First-principles data

crystal & symmetry & case & functional & remark & result & observed \\
\hline
Ga$_{3}$B$_{3}$As$_{4}$Bi$_{2}$ & P3m1, #156 & [11$\bar{2}$0] axis strained uniaxially by +3% & PET-OMAD-S (machine-learned potential) & - & volume 20.6 A^3/atom & - \\
WSn2O6 & P42/mnm & - & LAK & doubtful: it includes the strain energy of another functional's geometry & ΔE$_{f}$ -1.98 eV per atom & - \\
Au$_{3}$InBi & P3m1, #156 & +2% (0001) biaxial strain & OFR2 & doubtful & elastic strain energy 6.236 meV/atom & - \\
In$_{4}$Ga$_{2}$AlAs$_{7}$ & C2, #5 & - & HSE & - & computed energy band gap 0.94 eV & - \\
GdHgGa & P6$_{3}$/mmc, #194 & - & SevenNet-l3i5 (machine-learned potential) & - & volume 23.1 A^3/atom & - \\
CaOsCoC$_{2}$ & I$\bar{4}$m2, #119 & - & MS-PBEl & - & volume 13.2 A^3/atom & - \\
Ti$_{3}$Ru & P4/mmm, #123 & - & TPSS & - & density of states within about 0.2 eV of the Fermi energy 1.244 states/eV per atom; average band velocity magnitude at E$_{F}$ 2.733 10⁵ m/s & - \\
TiRu$_{6}$Al$_{5}$ & Cmmm, #65 & - & r²SCAN & - & volume 13.5 A^3/atom & - \\
Cu2GeS3 & Imm2 & at 5 GPa & GGA-PBEsol & - & density of states within about 0.2 eV of the Fermi energy 0.080 states/eV per atom & - \\
C$_{10}$H$_{7}$Br$_{2}$NO$_{3}$S & P$\bar{1}$, #2 & - & HSE06+D3 & - & volume 12.9 A^3/atom & volume = 13.14 Å³/atom (293 K, diffraction) \\
InB$_{3}$N$_{4}$ & R3m, #160 & - & RPA@r2SCAN & - & ΔE$_{f}$ -0.33 eV per atom & - \\
NbPt & Pm$\bar{3}$m, #221 & - & GAM & - & density of states within about 0.2 eV of the Fermi energy 1.598 states/eV per atom; average band velocity magnitude at E$_{F}$ 3.773 10⁵ m/s & - \\
AuSi$_{2}$ & I4/mmm, #139 & - & HSE & - & computed energy band gap 0.00 eV & - \\
AgCu$_{7}$ & R$\bar{3}$m, #166 & - & EAM (force field) & - & volume 12.7 A^3/atom & - \\
zircon-type LaVO$_{4}$ & - & [100] axis strained uniaxially by -1% & TPSS & doubtful & hole effective mass (harmonic mean over directions) 1.515 m₀ & - \\
Nb$_{6}$MoMn & Fmmm, #69 & - & GGA-PBEsol & - & density of states within about 0.4 eV of the Fermi energy 0.865 states/eV per atom & - \\
MnCo$_{5}$Sb & P4/mmm, #123 & - & DFT-LDA & - & volume 11.7 A^3/atom & - \\
NbMnPd$_{6}$ & P4/mmm, #123 & pressurized to 10 GPa & OFR2 & - & volume 14.1 A^3/atom & - \\
Si$_{2}$H$_{2}$Cl$_{4}$ & P2$_{1}$/c, #14 & [001] axis strained uniaxially by +0.5% & r2SCAN+rVV10 & doubtful & m$_{e}$* 1.84 m₀ & - \\
Mg$_{4}$HfSiO$_{8}$ & P3m1, #156 & - & r²SCAN & - & m$_{e}$* 0.44 m₀ & - \\
Cd5ZnS4Te2 & P3m1 & - & PET-MAD-S 1.6+D3(BJ) (machine-learned potential) & - & stiffness matrix element C44 12.48 GPa; ν (Hill average) 0.373; polycrystalline longitudinal sound velocity 3.773 km s⁻¹; aggregate shear-wave velocity V$_{S}$ 1.697 km s⁻¹; θ$_{D}$^el 190.3 K & - \\
TaCu6Al5 & Cmmm & +2.4% biaxial strain in the (001) plane & r²SCAN & - & lattice parameter a 4.170 angstrom; b-axis length 12.82 angstrom; unit-cell edge length c 6.039 angstrom; crystal density 7.172 g/cm3; nearest-neighbor distance averaged over all atoms 2.522 angstrom; shortest Ta nearest-neighbour distance 2.676 angstrom & - \\
ZrW$_{2}$Se$_{8}$ & P$\bar{3}$m1, #164 & - & PET-OMat-S+D3(BJ) (machine-learned potential) & - & volume 28.1 A^3/atom & - \\
ZrPdSi3 & P2/m & - & GGA-PBEsol & - & compression modulus 146 GPa & - \\
LaLuAl$_{2}$O$_{6}$ & P4/mmm, #123 & - & GGA-PBEsol & - & volume 10.3 A^3/atom & - \\
PbBeZn2S4 & P3m1 & - & r2SCANh & - & computed smallest direct gap 1.968 eV & - \\
SnSb$_{3}$ & I4/mmm, #139 & - & r²SCAN & - & crystal density 6.894 g/cm3; nearest-neighbor distance averaged over all atoms 3.062 angstrom; lattice parameter a 4.363 angstrom; unit-cell edge length c 12.25 angstrom; smallest separation between any tin atom and another atom 3.062 angstrom & - \\
ScRhGe & P$\bar{6}$2m, #189 & - & r²SCAN & - & density of states within about 0.2 eV of the Fermi energy 0.359 states/eV per atom & - \\
Ag3TeS3F & R3m & - & PBEsol+D3 & - & hole effective mass (harmonic mean over directions) 0.569 m₀ & - \\
Fe2Ni5Zn & I4/mmm & - & MACE-MPA-0 (machine-learned potential) & without LO-TO splitting & top zone-centre optical mode 254 cm-1 & - \\
ZnPb3O4 & Amm2 & - & DFT-LDA & - & m$_{e}$* 0.53 m₀ & - \\
Cd$_{4}$ZnS$_{5}$ & R3m, #160 & +0.8% (0001) biaxial strain & PET-MAD-S 1.6 (machine-learned potential) & - & elastic strain energy 0.978 meV/atom; direction-averaged in-plane stress σ$_{ip}$ (positive for tension) 0.788 GPa & - \\